{"compound": "orthorhombic Cu(NH3)2Cl2", "space_group": "Cmcm", "method": "r2SCAN+rVV10", "elastic constant C11 [GPa]": 42.8, "elastic constant C12 [GPa]": 20.0, "elastic constant C13 [GPa]": 14.3, "elastic constant C22 [GPa]": 46.0, "elastic constant C23 [GPa]": 16.0, "elastic constant C33 [GPa]": 38.6}
{"compound": "monoclinic SiC3H9Cl", "space_group": "P2_1/m", "method": "r2SCAN+rVV10", "atomic volume [Å³/atom]": 10.8, "experiment": "volume 11.72 Å³/atom (157 K, diffraction)"}
{"compound": "orthorhombic LiBiUS4", "space_group": "Imma", "method": "r2SCAN+rVV10", "magnetization M [μB per atom]": 0.00}
{"compound": "orthorhombic PtAuSn2", "space_group": "Pmmn", "method": "DFT-r2SCAN", "orbital-resolved DOS at EF for Pt 5d (eV⁻¹ per Pt atom)": 0.19, "orbital-resolved DOS at EF for Au 5d (eV⁻¹ per Au atom)": 0.070, "orbital-resolved DOS at EF for Sn 5s (eV⁻¹ per Sn atom)": 0.069, "orbital-resolved DOS at EF for Sn 5p (eV⁻¹ per Sn atom)": 0.44}
{"compound": "tetragonal KNa(OH)2", "space_group": "I4/mcm", "method": "DFT-r2SCAN", "splitting of the top two valence bands [eV]": 0.09}
{"compound": "orthorhombic Ba4YMo3O12", "space_group": "Immm", "method": "r2SCAN+U", "energy above the convex hull [meV atom⁻¹]": 17, "calculated density [g/cm^3]": 6.51}
{"compound": "La2Ir5Ge3", "space_group": "Ibam", "method": "DFT-r2SCAN", "occupation n_5d per La atom": 2.1, "DOS-weighted average of E − EF over occupied La 5d states [eV]": -3.03, "occupation n_4f per La atom": 0.2, "DOS-weighted average of E − EF over occupied La 4f states [eV]": -2.07, "occupation n_5d per Ir atom": 8.0, "DOS-weighted average of E − EF over occupied Ir 5d states [eV]": -2.96}
{"compound": "orthorhombic CaEu4F10", "space_group": "Immm", "method": "DFT-r2SCAN", "saturation magnetization [T]": 1.38}
{"compound": "cubic Sr3Pt4Al4", "space_group": "I-43m", "method": "DFT-r2SCAN", "bare plasma frequency ωpl [eV]": 2.98, "vF,rms [×10⁵ m/s]": 3.88, "ρ0λ product [×10⁻¹⁶ Ω m²]": 24.3}
{"compound": "orthorhombic CsTlPdCl4", "space_group": "Pmmm", "method": "r2SCAN + SOC", "spin-orbit-induced spin splitting in the valence band [meV]": 0.00, "linear-in-k valence-band spin-splitting parameter [eV Å]": 0.00, "spin splitting ΔCB [meV]": 0.00, "spin-splitting coefficient α for conduction electrons [eV Å]": 0.00}
{"compound": "rhombohedral Sc4CoPd2Zn", "space_group": "R-3m", "method": "DFT-r2SCAN", "bulk modulus [GPa]": 105}
{"compound": "tetragonal Fe5Co", "space_group": "P4/mmm", "method": "DFT-r2SCAN", "Fermi-level density of states [per eV per atom]": 0.53}